Nb7W (space group No. 139)
functional: r2SCAN
mean atomic volume: 17.7 A^3/atom

FeCd2Ag (space group No. 123)
functional: MACE-MPA-0 (machine-learned potential)
remark: without LO-TO splitting
highest Γ-point phonon frequency: 182 1/cm

CaBa3 (space group Fm-3m)
functional: PET-OMAD-S (machine-learned potential)
vL (polycrystal): 2.150 km s⁻¹
speed of sound (shear waves, polycrystal): 1.201 km s⁻¹
elastic Debye temperature θD: 106.1 K

AgSnGaF6 (space group No. 149), at 15 GPa
functional: AM05
mean atomic volume: 12.5 A^3/atom

silicon disulfide (SiS2) (space group No. 33), +1.5% biaxial strain parallel to (001), zero out-of-plane strain
functional: PBEsol
lowest optical-branch frequency at the BZ center (negative for an imaginary mode): 83.45 1/cm

ScTlSnBr6 (space group P312), -1.5% uniaxial strain along [1-100]
functional: SevenNet-l3i5 (machine-learned potential)
strain-induced change in total energy: 0.215 meV/atom
uniaxial normal stress (compression negative): -0.114 GPa

Hf2AuB2 (space group No. 65)
functional: PBEsol
lowest optical-branch frequency at the BZ center (negative for an imaginary mode): 90.99 1/cm

Ca6Ge2O (space group No. 225), keeping the Ca6Sn2O lattice
functional: PBEsol
lowest optical-branch frequency at the BZ center (negative for an imaginary mode): -71.47 1/cm

Pb4Zr3O10 (space group No. 139), keeping the Ba4Zr3O10 lattice
functional: HSE06
calculated minimum direct energy gap: 3.102 eV

YNi3Zn2 (space group No. 191)
functional: r²SCAN+rVV10
density of states N(E) averaged over approximately EF ± 0.2 eV: 0.466 states/eV per atom

NbIrCuPt (space group Pmmm)
functional: MACE-MPA-0 (machine-learned potential)
Hill shear modulus: 102.3 GPa
Hill-averaged Young's modulus: 270.7 GPa
Poisson's ratio from the Hill-averaged bulk and shear moduli: 0.323
vL (polycrystal): 5.071 km s⁻¹
speed of sound (shear waves, polycrystal): 2.591 km s⁻¹
elastic Debye temperature θD: 351.8 K

Sn3SSe3Te2 (space group P3m1)
functional: r²SCAN+D3(BJ)
remark: without LO-TO splitting
highest Γ-point phonon frequency: 294 1/cm

YTaAs (space group I4/mmm), +1.5% biaxial strain in the (001) plane
functional: r2SCAN
cell parameter a: 4.052 Å
length of lattice vector c: 15.22 Å
crystal density: 9.167 g/cc
⟨dNN⟩: 2.849 Å
min. Y–1NN distance: 2.952 Å
distance from yttrium to the furthest atom in its first coordination sphere: 3.038 Å

Rb2InLaS4 (space group No. 10)
functional: PBEsol
harmonic average of the effective mass of holes over crystal directions: 0.630 m₀
Hill shear modulus: 20.93 GPa
Hill-averaged Young's modulus: 53.96 GPa
Poisson's ratio from the Hill-averaged bulk and shear moduli: 0.289
vL (polycrystal): 4.102 km s⁻¹

ω-iron
functional: r²SCAN-L
density of states N(E) averaged over approximately EF ± 0.2 eV: 0.866 states/eV per atom
mean Fermi velocity ⟨vF⟩: 3.245 10⁵ m/s
spin polarization near EF: -51.21 %
maximum spin magnetic moment on a single atom: 2.704 μB
experiment: Fe (γ (fcc), Fm-3m): ordered moment = 0.7 μB (for Fe, approximate, metastable γ-Fe at low temperature)

In2H2O2SeS (space group Pm)
functional: r2SCAN
enthalpy of formation: -1.10 eV atom⁻¹

V4SnB2Se (space group No. 187), keeping the V4SnC2Se lattice
functional: MS2
density of states N(E) averaged over approximately EF ± 0.2 eV: 0.544 states/eV per atom

Nb5Mo3 (space group No. 25)
functional: PET-OMat-S (machine-learned potential)
enthalpy of formation: -0.06 eV atom⁻¹

CsNa2SbSe2S2 (space group No. 42)
functional: r2SCAN
mean atomic volume: 31.5 A^3/atom

Au2Cu3 (space group No. 139), at 6 GPa
functional: r2SCAN
density of states N(E) averaged over approximately EF ± 0.2 eV: 0.271 states/eV per atom

Ru2Co2Ni (space group No. 10), (001)-plane biaxial strain: -3%
functional: CHGNet 0.3.0 (machine-learned potential)
mean atomic volume: 11.9 A^3/atom

thortveitite-type Sc2Ge2O7 (space group C2/m)
functional: HSE06
mean atomic volume: 12.5 A^3/atom

magnesium oxide (MgO) (space group No. 216)
functional: PET-OMAD-S (machine-learned potential)
remark: without LO-TO splitting
highest Γ-point phonon frequency: 496 1/cm
experiment: MgO (rocksalt, Fm-3m): highest zone-centre phonon = 396.5 cm⁻¹ (single crystal, 295 K, infrared reflectance)

ordered AlAs0.4Sb0.6 (space group No. 119), +2% biaxial strain parallel to (001), zero out-of-plane strain
functional: MS0
strain-induced change in total energy: 9.194 meV/atom
⟨σ∥⟩ (tension positive): 2.642 GPa